First-principles data

Formula, Space group, System, lab value, Method, Remark, Result
HfAl2F8, "C2/m, no. 12", (010)-plane biaxial strain: +2%, -, DFT-r2SCAN, -, calculated minimum direct band gap 2.900 eV
Pt3Ni, "P4/mmm, no. 123", -0.8% strain applied along the [001] axis, -, MS-B86bl, -, D(E) averaged from about 0.2 eV below to about 0.2 eV above EF 0.962 states/eV per atom; average vF 4.326 10⁵ m/s; spin polarization near the Fermi level -3.64 %; largest local magnetic moment (spin contribution) 1.021 μ_B; strain energy per atom 0.652 meV per atom; axial stress under uniaxial loading (tensile positive) -1.694 GPa
Cd3Zn5Te8, "R3m, no. 160", at a pressure of 4.5 GPa, -, bond-order (force field), -, volume 27.4 Å³ per atom
Ba2MnZnO2SeS, "P3m1, no. 156", antiferromagnetic order between adjacent (0001) planes, -, evGW0@r²SCAN, -, calculated bandgap energy 2.10 eV
La3Si2, "P4/mbm, no. 127", -, "density = 5.633 g/cm³ (X-ray), a = 7.87, c = 4.5 Å", DFT-PBEsol, -, mass per unit volume 5.869 g/cm^3; mean nearest-neighbor separation 2.874 angstrom; unit-cell parameter a 7.829 angstrom; c lattice constant 4.366 angstrom; mean distance between the La site and its first-shell neighbors 3.184 angstrom
Cr4Ge2CN, "P-3m1, no. 164", FM ordering, -, DFT-r2SCAN, -, D(E) averaged from about 0.4 eV below to about 0.4 eV above EF 0.592 states/eV per atom; spin polarization near the Fermi level 31.58 %; largest local magnetic moment (spin contribution) 2.656 μ_B
HfTiSnS6, "R-3, no. 148", -, -, PBE0, -, calculated minimum direct band gap 2.343 eV
Nb2CoCu, "I4/mmm, no. 139", +3% strain applied along the [110] axis, -, DFT-r2SCAN, -, volume 14.6 Å³ per atom
Li2GdZn9, "C2/m, no. 12", -, -, PBE+U, -, "unit-cell parameter a 12.57 angstrom; cell length b 10.54 angstrom; c lattice constant 6.826 angstrom; ∠(a, c) of the conventional cell 122.3 deg"
InNF, "C2/m, no. 12", -, -, rVV10, doubtful, me* 0.65 m₀
MgZnPt3Si, "R3m, no. 160", -, -, DFT-r2SCAN, -, unit-cell parameter a 5.423 angstrom; c lattice constant 11.10 angstrom; mass per unit volume 12.39 g/cm^3; mean nearest-neighbor separation 2.534 angstrom
C2N2S2Se, "Pnma, no. 62", (001)-plane biaxial strain: +1.2%, unstrained C2N2S2Se (Pnma): volume = 20.39 Å³/atom (diffraction), MACE-MPA-0+D3(BJ) (machine-learned potential), -, volume 20.1 Å³ per atom
Cs3NbO4, "Imm2, no. 44", (001)-plane biaxial strain: +0.75%, -, DFT-PBEsol, -, strain energy per atom 0.226 meV per atom; mean in-plane normal stress in the tension-positive convention 0.322 GPa
Zr3SeTe5, "P3m1, no. 156", -, -, rev-vdW-DF2, -, unit-cell parameter a 3.904 angstrom; c lattice constant 19.77 angstrom; mass per unit volume 6.305 g/cm^3; mean nearest-neighbor separation 2.857 angstrom
Zr4Pt4SnGeSi2, Pm, +2.4% uniaxial strain along [001], -, DFT-PBEsol, -, orientationally averaged effective hole mass (harmonic average) 0.456 m₀; strain energy per atom 6.207 meV per atom; axial stress under uniaxial loading (tensile positive) 4.243 GPa
Pd2CuGe, "Fm-3m, no. 225", -, -, DFT-PBEsol, -, volume 13.7 Å³ per atom